Computed values

HSE06 gives Ag3Ge5As2P4 (I-42m) a theoretical VBM–CBM gap of 0.91 eV. HSE06 gives tetragonal Al$_{2}$CO (I$\bar{4}$2d, no. 122) a theoretical VBM–CBM gap of 2.82 eV. HSE06+D3 predicts that (As2)(S6)2(As4O6)2 (R-3m) has a theoretical VBM–CBM gap of 2.93 eV. HSE06 predicts that LiNb3O8 (P21/c) has a theoretical VBM–CBM gap of 4.73 eV. In experiments on LiNb3O8 (P21/c), the band gap is 3.89 eV (powder, optical absorption edge).